formula; symmetry; method; modulus of elasticity in shear [GPa]; Young's modulus E [GPa]; experiment
titanium molybdenum phosphide (TiMoP); P-62m; r2SCAN; 119; 302; -
Cu2TeCl; I-42d; r2SCAN+rVV10; 6; 19; -
Ni6SnSi; P4/mmm; r2SCAN; 95; 246; -
AuBe5-type ZrNi5; F-43m; r2SCAN; 98; 251; ZrNi5 (F-43m): Young's modulus = 250.2 GPa (polycrystal, film, nanoindentation)
Er6Pd2Al; Immm; r2SCAN; 30; 77; -
yttrium copper silicide (Y3Cu4Si4); Immm; r2SCAN; 82; 199; -
V6Ga2N; I4/mmm; r2SCAN; 82; 212; -
Ti-Sn compound Ti2Sn3; Cmce; r2SCAN; 52; 132; -